First-principles data

formula & symmetry & functional & remark & result & measured \\
\hline
Ag3 Cl2 F6 U1 & C2/m & hybrid DFT (HSE06) & - & calculated minimum direct band gap 2.96 eV & - \\
calcium pyrovanadate & P$\bar{1}$, no. 2 & hybrid DFT (HSE06) & - & calculated minimum direct band gap 4.59 eV; calculated E$_{gap}$ with SO coupling 4.56 eV & band gap 2.67 eV (powder, UV-visible absorption edge) \\
NaLiPbCl$_4$ & Imma, no. 74 & hybrid DFT (HSE06) & - & calculated minimum direct band gap 4.77 eV; calculated E$_{gap}$ with SO coupling 4.06 eV; calculated SOC-corrected minimum direct gap 4.32 eV & - \\
Rb$_2$Sn$_2$SeS$_2$ & C2/m, no. 12 & hybrid DFT (HSE06) & - & calculated minimum direct band gap 1.01 eV; calculated E$_{gap}$ with SO coupling 0.86 eV; calculated SOC-corrected minimum direct gap 0.98 eV & - \\
RbAuH$_2$F$_8$ & C2/m, no. 12 & hybrid DFT (HSE06) & - & calculated minimum direct band gap 4.34 eV; calculated E$_{gap}$ with SO coupling 4.35 eV; calculated SOC-corrected minimum direct gap 4.36 eV & - \\
silver chromium diselenide & P6$_3$/mmc, no. 194 & hybrid DFT (HSE06) & - & calculated minimum direct band gap 1.84 eV & AgCrSe2 (R3m): smallest direct gap 0.84 eV (film, 100 nm, optical absorption edge) \\
K$_3$TlTh$_2$S$_6$ & C2/m, no. 12 & hybrid DFT (HSE06) & - & calculated minimum direct band gap 2.48 eV; calculated E$_{gap}$ with SO coupling 2.15 eV; calculated SOC-corrected minimum direct gap 2.46 eV & - \\
RbSbSe$_2$ & P$\bar{1}$, no. 2 & hybrid DFT (HSE06) & - & calculated minimum direct band gap 2.28 eV; calculated E$_{gap}$ with SO coupling 2.14 eV; calculated SOC-corrected minimum direct gap 2.23 eV & - \\
BaMnH$_2$Cl$_8$ & C2/m, no. 12 & hybrid DFT (HSE06) & - & calculated minimum direct band gap 2.07 eV & - \\
NaCaCuF$_6$ & P$\bar{3}$1c, no. 163 & hybrid DFT (HSE06) & - & calculated minimum direct band gap 4.29 eV & - \\
CsK$_2$P$_2$ & C2/m, no. 12 & hybrid DFT (HSE06) & - & calculated minimum direct band gap 0.18 eV & - \\
Cs$_2$PbI$_2$Br$_2$ & I4/mmm, no. 139 & hybrid DFT (HSE06) & - & calculated minimum direct band gap 2.67 eV; calculated E$_{gap}$ with SO coupling 1.79 eV; calculated SOC-corrected minimum direct gap 1.79 eV & - \\
Ra$_2$AmReO$_6$ & Fm$\bar{3}$m, no. 225 & hybrid DFT (HSE06) & - & calculated minimum direct band gap 0.74 eV & - \\
potassium hexafluorobismuthate & P4$_2$/mcm, no. 132 & hybrid DFT (HSE06) & - & calculated minimum direct band gap 5.35 eV; calculated E$_{gap}$ with SO coupling 5.40 eV; calculated SOC-corrected minimum direct gap 5.40 eV & - \\
KBaFeO$_3$ & Cmce, no. 64 & hybrid DFT (HSE06) & - & calculated minimum direct band gap 4.45 eV & - \\
Ba2TeS & Pmmn & hybrid DFT (HSE06) & - & calculated minimum direct band gap 2.36 eV; calculated E$_{gap}$ with SO coupling 2.11 eV; calculated SOC-corrected minimum direct gap 2.15 eV & - \\
InCrCl$_6$ & C2, no. 5 & hybrid DFT (HSE06) & - & calculated minimum direct band gap 4.26 eV & - \\
CsLiHg2Cl6 & R-3 & r2SCAN+rVV10 & - & calculated minimum direct band gap 3.08 eV; calculated E$_{gap}$ with SO coupling 3.02 eV & - \\
SrAgBiF$_6$ & P4$_2$nm, no. 102 & hybrid DFT (HSE06) & - & calculated minimum direct band gap 5.22 eV; calculated E$_{gap}$ with SO coupling 4.46 eV; calculated SOC-corrected minimum direct gap 4.52 eV & - \\
C₆H₁₆F₂N₂O₆SU & #2 & hybrid DFT (HSE06) & - & calculated minimum direct band gap 4.50 eV; calculated E$_{gap}$ with SO coupling 4.31 eV; calculated SOC-corrected minimum direct gap 4.31 eV & - \\
Ce$_2$H$_2$IBr$_3$ & P3m1, no. 156 & hybrid DFT (HSE06) & - & calculated minimum direct band gap 4.06 eV & - \\
SmMn(SeO3)2Cl & P-1 & r2SCAN+U & 4f levels left out & calculated minimum direct band gap 3.84 eV & - \\
CuAu-I ordered InGaAs2 & P-4m2 & GW (G₀W₀@r2SCAN) & - & calculated minimum direct band gap 0.70 eV; quasiparticle weight at the valence band maximum 0.74; quasiparticle weight at the conduction band minimum 0.76; calculated E$_{gap}$ with SO coupling 0.60 eV; calculated SOC-corrected minimum direct gap 0.60 eV & Ga0.5In0.5As (alloy, F-43m): band gap 0.72 eV (polycrystal, 300 K, direct, n = 5e16 to 2.5e18 cm-3, photoconductivity), band gap 0.81 eV \\
C$_2$H$_{13}$NO$_{12}$Se$_2$U & P$\bar{1}$, no. 2 & r2SCAN+rVV10 & - & calculated minimum direct band gap 2.94 eV; calculated E$_{gap}$ with SO coupling 2.56 eV & - \\
K$_2$Sn(AsO$_4$)$_2$ & P$\bar{3}$, no. 147 & hybrid DFT (HSE06) & - & calculated minimum direct band gap 5.09 eV; calculated E$_{gap}$ with SO coupling 5.03 eV; calculated SOC-corrected minimum direct gap 5.08 eV & - \\
LiEuYS3 & C2/m & hybrid DFT (HSE06) & - & calculated minimum direct band gap 0.90 eV & - \\
NaLiRhCl$_6$ & P$\bar{3}$1c, no. 163 & hybrid DFT (HSE06) & - & calculated minimum direct band gap 1.11 eV & - \\
pachnolite (NaCaAlF$_6$·H$_2$O) & - & hybrid DFT (HSE06) & - & calculated minimum direct band gap 9.08 eV; calculated E$_{gap}$ with SO coupling 9.08 eV & - \\
C$_{18}$H$_{12}$N$_2$O$_6$ & P$\bar{1}$, no. 2 & hybrid DFT (HSE06) & - & calculated minimum direct band gap 3.09 eV; calculated E$_{gap}$ with SO coupling 2.99 eV & - \\
Sr$_2$O(SO$_4$) & C2/m, no. 12 & hybrid DFT (HSE06) & - & calculated minimum direct band gap 4.58 eV; calculated E$_{gap}$ with SO coupling 4.54 eV & - \\
Ca$_2$Ti$_3$O$_8$ & C2/m, no. 12 & hybrid DFT (HSE06) & - & calculated minimum direct band gap 4.63 eV; calculated E$_{gap}$ with SO coupling 4.42 eV & - \\
Y$_2$NiF$_8$ & C2/m, no. 12 & hybrid DFT (HSE06) & - & calculated minimum direct band gap 6.35 eV & - \\